DFT results

Crystal & Space group & Theory & Remark & E$_{form}$ [eV atom⁻¹] & lab value \\
\hline
POBr & P4/nmm & vdW-DF-cx & - & -0.76 & - \\
6R-PbI2 & R-3m & r2SCAN+rVV10 & - & -1.00 & PbI2 (trigonal, P-3m1): formation enthalpy = -175.5 kJ/mol (298 K) \\
cubic LaYInCd & F$\bar{4}$3m, no. 216 & GGA-PBEsol & - & -0.45 & - \\
orthorhombic PtSn & Pnma, no. 62 & revTPSS & doubtful: it includes the strain energy of another functional's geometry & -0.58 & PtSn (P63/mmc): formation enthalpy = -117.2 kJ/mol (298 K, direct calorimetry) \\
rhombohedral Y$_2$Co$_3$Ge & R$\bar{3}$m, no. 166 & HSE & - & -0.04 & - \\
HgSn4S5 & R-3m & SCAN+rVV10 & - & -0.35 & - \\
triclinic PN$_2$F$_5$ & P1, no. 1 & rVV10 & - & -1.94 & - \\
hexagonal SrCu$_2$Al$_3$ & P6/mmm, no. 191 & optB88-vdW & - & -0.35 & - \\
orthorhombic Zr$_2$CdN & Cmcm, no. 63 & r2SCAN+D3(BJ)+SOC & - & -1.14 & - \\
monoclinic KRbCdZn$_2$Se$_4$ & Cm, no. 8 & r2SCAN+D4 & doubtful: it includes the strain energy of another functional's geometry & -1.02 & - \\
In5N2PAs2 & Imm2 & HSE & - & -0.03 & - \\
hexagonal MgZn$_5$ & P$\bar{6}$2m, no. 189 & HSE & doubtful: it includes the strain energy of another functional's geometry & 0.00 & - \\
Zn3SnTe4 & I-42m & GGA-PBEsol & - & -0.22 & - \\
tetragonal AgLaCu & P4/nmm, no. 129 & MS0 & - & -0.15 & - \\
tetragonal Mg$_2$Rh & I4/mcm, no. 140 & BEEF-vdW & - & -0.38 & - \\
NbCu2Ag & P4/mmm & PET-OMAD-S (machine-learned potential) & - & 0.10 & - \\
monoclinic ordered Cd$_{0.5}$Hg$_{0.5}$S$_{0.75}$Te$_{0.25}$ & Pc, no. 7 & r²SCAN & - & -0.47 & - \\
monoclinic Na$_2$YScSe$_2$S$_2$ & P2/m, no. 10 & HSE & - & -1.93 & - \\
orthorhombic ordered Cd$_{0.25}$Hg$_{0.75}$Se$_{0.25}$Te$_{0.75}$ & Amm2, no. 38 & LDA & - & -0.21 & - \\
In7PAs5Sb & R3m & PET-OMat-S (machine-learned potential) & - & -0.20 & - \\
orthorhombic In$_6$PSb$_5$ & C222, no. 21 & GGA-PBEsol & - & -0.08 & - \\
rhombohedral Ta$_2$V$_3$Mo & R$\bar{3}$m, no. 166 & OFR2 & - & -0.16 & - \\
La4Y4Bi3Sb & I4mm & r²SCAN & - & -0.91 & - \\
tetragonal ScPd$_4$InGa$_2$ & P4/mmm, no. 123 & r2SCAN+D3(BJ)-ATM & - & -0.72 & - \\